CaTiO2Te (space group P3m1)
functional: MACE-MPA-0 (machine-learned potential)
shear modulus (Hill average): 25.46 GPa
Young's modulus (Hill average): 68.87 GPa
elastic constant C11: 99.92 GPa
elastic constant C12: 78.03 GPa
elastic constant C13: 53.59 GPa
elastic constant C33: 129.9 GPa

GePb2C2 (space group R3m, No. 160), at a pressure of 6 GPa
functional: rev-vdW-DF2
density of states within about 0.2 eV of the Fermi level: 0.308 states/eV per atom

CdCl2 (space group P-4m2, No. 115)
functional: PBE+D2
mean electronic relative permittivity: 3.214
long-wavelength refractive index (mean over directions): 1.793
birefringence (extraordinary less ordinary index): -0.070
experimental value: CdCl2 (R-3m): refractive index = 1.714 (at 589 nm, least principal value)

IrPt (space group C2/m, No. 12), at a pressure of 4 GPa
functional: CHGNet 0.3.0 (machine-learned potential)
volume: 14.9 Å³/atom

rock-salt InP (space group Fm-3m)
functional: GFN1-xTB (tight binding)
bulk modulus: 101 GPa
experimental value: bulk modulus = 130 GPa (NaCl, high-pressure phase, extrapolated to zero pressure, ADXD)

Fe4PtNi2 (space group R-3m, No. 166), cell parameters taken from Fe4CoNi2
functional: DFT-PBE
mean distance to the nearest neighbour: 2.358 Å
mean distance from the Pt site to its 8 nearest neighbours: 2.518 Å

Y2AsPO8 (space group I-42d, No. 122)
functional: DFT-PBEsol
mean electron effective mass: 0.86 m_e

ZrMoPt4Si6 (space group Pm), +0.75% uniaxial strain along [001]
functional: DFT-PBEsol
density of states within about 0.4 eV of the Fermi level: 0.283 states/eV per atom
energy relative to the unstrained cell: 0.576 meV/atom
uniaxial stress, positive in tension: 1.577 GPa

AlB2-type YB2 (space group P6/mmm, No. 191), ε_biax = -1% in the (0001) plane
functional: DFT-r2SCAN
density of states within about 0.2 eV of the Fermi level: 0.292 states/eV per atom
mean Fermi velocity: 6.506 10⁵ m/s
energy relative to the unstrained cell: 3.195 meV/atom
mean in-plane stress, positive in tension: -4.025 GPa

InGaAl2Sb4 (space group R3m, No. 160)
functional: SevenNet-l3i5 (machine-learned potential)
remark: without LO-TO splitting
highest zone-center phonon frequency: 267 cm-1

CdZnO2 (space group Pmc21)
functional: PBE+D3(BJ)
calculated band gap: 0.19 eV

YInGa2O6 (space group P-3m1, No. 164), cell parameters taken from ScInGa2O6
functional: HSEsol
calculated band gap: 3.97 eV

Ag3AsO4 (space group P-43n, No. 218)
functional: DFT-PBE
volume: 15.1 Å³/atom
experimental value: volume = 14.31 Å³/atom (diffraction)

KMo2O4 (space group Fd-3m)
functional: DFT-PBEsol
remark: not the ground state; doubtful
density of states within about 0.4 eV of the Fermi level: 0.782 states/eV per atom
spin polarisation near the Fermi level: 61.45 %
largest spin moment on one atom: 1.698 μB

NiSnO3 (space group R3c, No. 161)
functional: DFT-HSE06
net magnetic moment: 0.00 μB/atom

Ga2S2Se (space group Imm2, No. 44), under biaxial strain of +2.4% in the (100) plane, other dimensions fixed
functional: PET-MAD-S 1.6 (machine-learned potential)
energy relative to the unstrained cell: 6.490 meV/atom
mean in-plane stress, positive in tension: 1.747 GPa